{"formula": "monoclinic Ca₃SiO₄Cl₂", "sg": "P2₁/c, monoclinic", "xc": "HSE06", "ε∞": 2.77, "optical index n": 1.66, "birefringence": 0.027, "sub-bandgap reflectance": 0.062, "αe [Å³ per formula unit]": 15.2}
{"formula": "Sr2V3O9", "sg": "P21/c", "xc": "HSE06", "ε∞": 3.86, "optical index n": 1.96, "birefringence": 0.042, "sub-bandgap reflectance": 0.106, "αe [Å³ per formula unit]": 21.6}
{"formula": "CsRe(H3PO4)(HPO4)2", "sg": "P-1", "xc": "r²SCAN and HSE06", "ε∞": 2.50, "ε_ion": 3.74, "optical index n": 1.58, "birefringence": 0.038, "sub-bandgap reflectance": 0.051, "αe [Å³ per formula unit]": 22.3}
{"formula": "monoclinic Ba₂Y(BO₃)₂Cl", "sg": "P2₁/m, monoclinic", "xc": "r2SCAN", "ε∞": 3.11, "ε_ion": 8.12, "optical index n": 1.76, "birefringence": 0.088, "sub-bandgap reflectance": 0.076, "αe [Å³ per formula unit]": 19.0}
{"formula": "tetragonal PtGaTaO₆", "sg": "P4₂nm, tetragonal", "xc": "HSE06", "ε∞": 5.42, "optical index n": 2.33, "birefringence": 0.176, "sub-bandgap reflectance": 0.159, "αe [Å³ per formula unit]": 13.9}
{"formula": "gamma-Cd(OH)₂", "xc": "HSE06", "ε∞": 3.03, "optical index n": 1.74, "birefringence": 0.023, "sub-bandgap reflectance": 0.073, "αe [Å³ per formula unit]": 4.81, "experimental value": "Cd(OH)2 (P-3m1): refractive index 1.7 (at 589 nm, least principal value)"}
{"formula": "orthorhombic YAgSnS₄", "sg": "Imma, orthorhombic", "xc": "r2SCAN", "ε∞": 7.58, "ε_ion": 6.50, "optical index n": 2.75, "birefringence": 0.052, "sub-bandgap reflectance": 0.218, "αe [Å³ per formula unit]": 27.5}
{"formula": "rhombohedral Ni₂PdTiO₆", "sg": "R3, rhombohedral", "xc": "r²SCAN+U and HSE06", "ε∞": 7.30, "ε_ion": 16.1, "optical index n": 2.70, "birefringence": 0.010, "sub-bandgap reflectance": 0.211, "αe [Å³ per formula unit]": 16.4}
{"formula": "orthorhombic Cs₂CrO₄", "sg": "Pnma, orthorhombic", "xc": "r2SCAN", "ε∞": 2.81, "ε_ion": 4.21, "optical index n": 1.68, "birefringence": 0.016, "sub-bandgap reflectance": 0.064, "αe [Å³ per formula unit]": 13.4, "experimental value": "refractive index 1.753 (powder, at 589 nm, middle principal value, grain immersion in white light)"}
{"formula": "TbRhO3", "sg": "Pnma", "xc": "HSE06", "ε∞": 6.20, "optical index n": 2.49, "birefringence": 0.100, "sub-bandgap reflectance": 0.182, "αe [Å³ per formula unit]": 8.68}
{"formula": "β-KBiP₂Se₆", "xc": "HSE06", "ε∞": 7.08, "optical index n": 2.66, "birefringence": 0.229, "sub-bandgap reflectance": 0.206, "αe [Å³ per formula unit]": 43.2}
{"formula": "cubic MgRh₂Se₄", "sg": "Fd3̄m, cubic", "xc": "r2SCAN", "ε∞": 12.3, "ε_ion": 1.11, "optical index n": 3.51, "birefringence": 0.000, "sub-bandgap reflectance": 0.309, "αe [Å³ per formula unit]": 28.2}
{"formula": "orthorhombic NbVO₄", "sg": "C222₁, orthorhombic", "xc": "HSE06", "ε∞": 5.10, "optical index n": 2.26, "birefringence": 0.116, "sub-bandgap reflectance": 0.149, "αe [Å³ per formula unit]": 10.1}
{"formula": "double perovskite Sr₂YNbO₆", "xc": "HSE06", "ε∞": 4.00, "optical index n": 2.00, "birefringence": 0.009, "sub-bandgap reflectance": 0.111, "αe [Å³ per formula unit]": 16.8}
{"formula": "trigonal AgCoRhF₆", "sg": "P312, trigonal", "xc": "r²SCAN+U and HSE06", "ε∞": 2.66, "ε_ion": 2.69, "optical index n": 1.63, "birefringence": 0.080, "sub-bandgap reflectance": 0.058, "αe [Å³ per formula unit]": 10.8}
{"formula": "orthorhombic Zn₂(SeO₃)F₂", "sg": "Pnma, orthorhombic", "xc": "HSE06", "ε∞": 3.05, "optical index n": 1.75, "birefringence": 0.114, "sub-bandgap reflectance": 0.074, "αe [Å³ per formula unit]": 9.31}